Calculated properties

In2GaNAs2 (space group P3m1, no. 156), at a pressure of 1.5 GPa by PET-OMAD-S (machine-learned potential) => volume 21.8 Å^3/atom
CaP2Cr2O8 (space group R-3, no. 148) by PBE+U => volume 11.6 Å^3/atom; vs experiment: CaP2Cr2O8 (C2/c): volume = 12.50 Å³/atom (diffraction)
Mg2Cl3Br (space group P-6m2, no. 187) by PBEsol+D3(BJ) => volume 26.4 Å^3/atom
BaSrZrTiO6 (space group P4_2/m, no. 84) by rigid-ion Morse (force field) (remark: doubtful) => volume 13.4 Å^3/atom
cubic cesium iodide by PBE => volume 50.9 Å^3/atom; vs experiment: volume = 47.62 Å³/atom (diffraction)
Al2NP (space group P3m1, no. 156) by optB88-vdW => volume 15.3 Å^3/atom
SnMgO2 (space group P21/m) by PBEsol => volume 15.9 Å^3/atom
Mg2InAl3O8 (space group Cm, no. 8), -0.8% equibiaxial strain in (100) by PBEsol => volume 10.4 Å^3/atom
TiGeO4 (space group F-43m, no. 216), at a pressure of 3 GPa by WC => volume 22.0 Å^3/atom
Pb2SSe (space group P4/nmm, no. 129) by LDA => volume 25.8 Å^3/atom
NbW2Mo (space group P2/m, no. 10), +2% equibiaxial strain in (001) by PBEsol => volume 16.3 Å^3/atom
In3Al2P5 (space group I-4m2), +1% biaxial strain in the (001) plane by GFN1-xTB (tight binding) => volume 24.5 Å^3/atom
GdRhIn4 (space group Pmma, no. 51) by PBE+U => volume 23.2 Å^3/atom
La4N2O3 (space group P-6m2, no. 187) by PBE => volume 18.4 Å^3/atom
hunchunite (Au2Pb), +1.2% equibiaxial strain in (110) by WC => volume 21.5 Å^3/atom; vs experiment: unstrained Au2Pb (Fd-3m): volume = 20.75 Å³/atom (diffraction)
MoSSe (space group P-6m2) by GFN1-xTB (tight binding) (remark: doubtful: it relaxed to a cell whose proportions differ from the given one's by over 8%) => volume 19.0 Å^3/atom
GaIn2AsSb2 (space group Imm2, no. 44) by PET-OMat-S (machine-learned potential) => volume 31.9 Å^3/atom
Mo3InSe3 (space group P6_3/m, no. 176), -3% equibiaxial strain in (0001) by PET-OMat-S (machine-learned potential) => volume 21.7 Å^3/atom
Mg2SnGeO6 (space group R3, no. 146), +2% strain applied along the [11-20] axis by PBE => volume 11.0 Å^3/atom
wurtzite indium antimonide (space group P6_3mc, no. 186), -1% equibiaxial strain in (0001) by LDA => volume 33.2 Å^3/atom; vs experiment: unstrained InSb (F-43m): volume = 33.98 Å³/atom (diffraction)
PbSc2B2O7 (space group R32, no. 155), -2% strain applied along the [0001] axis by PET-OMAD-S (machine-learned potential) => volume 16.5 Å^3/atom
TiNb5C3N3 (space group Cm), -2.4% biaxial strain in the (010) plane by PBE => volume 10.6 Å^3/atom
titanium dioxide (TiO2) (space group P3_221, no. 154) by r²SCAN => volume 19.8 Å^3/atom; vs experiment: TiO2 (P42/mnm): volume = 10.38 Å³/atom (diffraction)
Ir2CoNi5Si8 (space group Pm), at 3 GPa by PBE => volume 12.6 Å^3/atom